With DFT-PBEsol, we obtain for WRu3O8 [C2/m] (-1.5% (010) biaxial strain) an atomic volume of 10.5 Å³ per atom.

Calculations on Al4GeO8 [C2/m] with DFT-PBEsol yield an atomic volume of 10.0 Å³ per atom.

Calculations on ordered GeZr0.5Ti0.5O3 [Pmm2] with DFT-PBEsol yield an atomic volume of 13.0 Å³ per atom.

With PET-OMAD-S (machine-learned potential), we obtain for Sr6GaP5 [P6_3/mcm] an atomic volume of 31.0 Å³ per atom.

With CHGNet 0.3.0 (machine-learned potential), we obtain for LiFeP2O7 [P2_1] (+3% (001) biaxial strain) an atomic volume of 12.7 Å³ per atom. In experiments on unstrained LiFeP2O7 (P21), the volume is 11.60 Å³/atom (diffraction).

Calculations on chalcopyrite CuInS2 with PW91 yield an atomic volume of 21.8 Å³ per atom. Experiment gives it a volume of 21.04 Å³/atom (diffraction).

Calculations on Ag2InN2I [I-4m2] (+0.5% biaxial strain in the (001) plane) with vdW-DF-C09 yield an atomic volume of 17.7 Å³ per atom.

With PET-OMAD-S (machine-learned potential), we obtain for beta-Ga2O3 (-1% (100) biaxial strain) an atomic volume of 10.5 Å³ per atom. In the lab, unstrained Ga2O3 (C2/m) shows a volume of 10.44 Å³/atom (273 K, diffraction).

With PET-OMat-S (machine-learned potential), we obtain for RuNi2Si6 [I4/mmm] an atomic volume of 13.9 Å³ per atom.

Calculations on PtS2 [Pa-3] with GFN1-xTB (tight binding) yield an atomic volume of 17.8 Å³ per atom. As measured, PtS2 (P-3m1) has a volume of 18.26 Å³/atom (diffraction).

With DFT-PBE, we obtain for Sr2TiRuO6 [I4/m] an atomic volume of 12.3 Å³ per atom.

With PET-MAD-S 1.6 (machine-learned potential), we obtain for Pb3ZrTi2O9 [Pmm2] (+1% (001) biaxial strain) an atomic volume of 13.6 Å³ per atom.

Calculations on Cu2ZnSnO4 [P-3m1] (-1.6% (0001) biaxial strain) with DFT-PBEsol yield an atomic volume of 12.8 Å³ per atom.

With PBE+D3, we obtain for Al2PAs [P-4m2] an atomic volume of 21.8 Å³ per atom.

With GFN1-xTB (tight binding), we obtain for InAl2PAs2 [I-4m2] (at 0.5 GPa) an atomic volume of 23.1 Å³ per atom.

With MACE-MPA-0 (machine-learned potential), we obtain for ordered BTa0.5Nb0.5O4 [I-4m2] an atomic volume of 9.1 Å³ per atom.